Computed values

- magnesium beryllium sulfide MgBeS4 (P21/c, no. 14): HSE06@PBE calculated band gap Eg 3.07 eV
- wurtzite aluminum phosphide (P63mc, no. 186): HSE06 calculated band gap Eg 2.67 eV [experiment: AlP (F-43m): band gap = 2.45 eV (300 K, indirect absorption edge)]
- ZrPtS2Se2, 2D sheet, in-plane strain: +1.5%, biaxial: GLLB-SC calculated band gap Eg 1.23 eV
- Nb2MoRu9 (P4/mmm): WC calculated band gap Eg 0.00 eV
- HfSi5N8 (I-4, no. 82): HSE06 calculated band gap Eg 4.71 eV
- WZrS2Te2 (P3m1, no. 156): HSE06 calculated band gap Eg 0.00 eV
- wurtzite cadmium telluride: PBE+D3 calculated band gap Eg 0.71 eV [experiment: CdTe (P63mc): band gap = 1.47 eV (film, UV-Vis absorption)]
- PbGeS2 (Pmc21, no. 26): optB88-vdW calculated band gap Eg 1.15 eV
- SnGeO2 (P4/nmm, no. 129), (001) biaxial strain, ε = -1.5%: mBJ calculated band gap Eg 1.23 eV
- zirconium tantalum niobium nitride ZrTaNbN3 (Amm2, no. 38), uniaxial strain ∥ [100]: +0.75%: PBEsol calculated band gap Eg 0.00 eV
- K2As4S7 (C2/c, no. 15): HSE06@PBE calculated band gap Eg 2.52 eV
- tin cobalt zinc sulfide Sn2CoZnS4 (P4/mmm, no. 123), fixed Pb2CoZnS4 cell: optB86b-vdW calculated band gap Eg 0.00 eV